Simulation summary

At the GGA-PBE level, Ge3C (space group No. 156) shows a cell volume per atom of 17.8 Å³/atom.
In the lab, CuGaO2 (R-3m) shows a volume of 11.32 Å³/atom (diffraction). According to MS2, 2H-CuGaO2 (space group P63/mmc) has a cell volume per atom of 11.1 Å³/atom.
Experimentally, Rb2PtC2 (P-3m1) has a volume of 26.08 Å³/atom (diffraction). According to GGA-PBEsol, Rb2PtC2 (space group P-3m1) has a cell volume per atom of 25.6 Å³/atom.
At the PET-OMat-S (machine-learned potential) level, TiCdN2 (space group No. 166) (ε_biax = -0.8% in the (0001) plane) shows a cell volume per atom of 11.5 Å³/atom.
According to r²SCAN, Ni2LaBaS6 (space group No. 225) has a cell volume per atom of 19.4 Å³/atom.
According to r²SCAN+rVV10, NbMo (space group No. 123) has a cell volume per atom of 17.0 Å³/atom.
According to PET-OMAD-S (machine-learned potential), SnMgAs2 (space group No. 156) has a cell volume per atom of 27.6 Å³/atom.
According to GGA-PBEsol, Al2CTe (space group No. 160) has a cell volume per atom of 19.0 Å³/atom.
At the GGA-PBEsol level, AlNiMnTa (space group No. 216) shows a cell volume per atom of 13.0 Å³/atom.
At the r²SCAN level, VTa4CN4 (space group No. 8) (ε_[001] = -3%, uniaxial) shows a cell volume per atom of 10.4 Å³/atom.
When SiP2O7 (P21/c) is measured, the volume is 11.01 Å³/atom (diffraction). At the GGA-PBEsol level, SiP2O7 (space group No. 176) shows a cell volume per atom of 11.7 Å³/atom.
At the GGA-PBE level, ZrLa2N2S2 (space group No. 187) shows a cell volume per atom of 20.7 Å³/atom.